Computed values

Crystal	Space group	System	measured	Method	Remark	Result
W4S3Se5	P3m1	biaxial ε∥ = +1%, (0001) plane	-	PET-MAD-S 1.6+D3(BJ) (machine-learned potential)	-	total energy per atom referenced to zero strain 3.270 meV per atom; mean in-plane normal stress in the tension-positive convention 2.596 GPa
MnCdAu2Cl6	R3	-	-	PBEsol	-	mean atomic volume 23.1 A^3/atom
AlCu2InO4	P-3m1	-	-	LDA	-	calculated minimum direct band gap 1.322 eV
NiRu2	P-3m1	-	-	PET-OMat-S (machine-learned potential)	without LO-TO splitting	ω_max(Γ) 241 cm-1
PbCuOF	P4/nmm	-	-	SevenNet-0 (machine-learned potential)	-	lowest Γ-point phonon frequency excluding acoustic modes (imaginary reported as negative) -104.7 cm-1
Ni4GeSi3	P21/m	-	-	PBE	-	electronic density of states near the Fermi level (within about 0.4 eV) 0.304 states/eV per atom
Ta2NiSe5	-	sheet	-	PBE	-	work function 4.97 eV
TiZrN2	P4/mmm	+0.5% axial strain in the [001] direction	-	PBE	-	electronic density of states near the Fermi level (within about 0.2 eV) 0.433 states/eV per atom; total energy per atom referenced to zero strain 0.336 meV per atom; uniaxial stress (tension positive) 2.261 GPa
ReNbSe4	P-6m2	same cell size and shape as NbReS4	-	rev-vdW-DF2	-	electronic density of states near the Fermi level (within about 0.2 eV) 0.676 states/eV per atom
MgCdSSe	P3m1	+3.6% uniaxial strain along [11-20]	-	GW (G0W0 from PBEsol)	-	calculated minimum direct band gap 2.684 eV
GaCuBr4	P2/m	-	-	PBE+D3(BJ)	-	G_VRH 11.26 GPa; Young's modulus E in the Hill approximation 29.18 GPa; polycrystalline Poisson's ratio ν (Hill average) 0.295
Pt2PAsSe6	Cm	-	-	rev-vdW-DF2	-	mean atomic volume 22.7 A^3/atom
body-centered cubic lanthanum	-	-	La (Fm-3m): volume = 37.03 Å³/atom (diffraction)	LDA	-	mean atomic volume 33.5 A^3/atom
Hf3W2C5	I-4m2	-	-	PBEsol	-	formation energy from the elements 0.01 eV/atom
Bi2MnS4	-	two-dimensional crystal	-	PBEsol	-	mean nearest-neighbour (NN) spacing 2.650 Å; vertical height h between the lowest and highest atoms 9.518 Å; unit-cell parameter a 3.881 Å; S-site bond length averaged over the 3 nearest neighbours 2.643 Å
PZT 50/50 (Pb2ZrTiO6)	Pmm2	-	-	PBE	-	formation energy from the elements -2.40 eV/atom
LiZnSn2	P-3m1	-	-	LAK	-	electronic density of states near the Fermi level (within about 0.2 eV) 0.289 states/eV per atom; Fermi velocity averaged over the Fermi surface 10.13 10⁵ m/s
wurtzite copper(I) chloride	-	biaxial ε∥ = +1%, (0001) plane	-	PBE	-	strain perpendicular to the (0001) plane -0.992 %
VW3MoC4N	Cm	+2.25% uniaxial strain along [100]	-	MACE-MPA-0 (machine-learned potential)	-	total energy per atom referenced to zero strain 7.991 meV per atom; uniaxial stress (tension positive) 11.27 GPa
chromium sulfide bromide (CrSBr)	Pmmn	(010)-layered antiferromagnetic order	CrSBr (orthorhombic layered van der Waals, Pmmn): saturation moment per atom = 0.9167 μB (single crystal, in a saturating field, magnetization)	LDA+U	-	net magnetic moment μ 0.00 μB/atom
Co3N4	Fd-3m	-	-	WC	-	electronic density of states near the Fermi level (within about 0.4 eV) 0.787 states/eV per atom
cubic Laves phase LaAl2	Fd-3m	-	formation enthalpy = -36 kcal/mol, or -0.52 eV/atom (298 K)	WC	doubtful: it includes the strain energy of another functional's geometry	formation energy from the elements -0.51 eV/atom
NbP	P-6m2	-	NbP (I41md): bulk modulus = 207 GPa (synchrotron XRD in a diamond anvil cell)	r²SCAN	-	K0 192 GPa
lanthanum titanium trioxide (LaTiO3)	P3m1	-	-	PBE	-	density 5.775 g/cm3; mean nearest-neighbour (NN) spacing 2.170 Å; unit-cell parameter a 3.658 Å; cell parameter along the c axis 5.826 Å; Ti-site bond length averaged over the 4 nearest neighbours 2.079 Å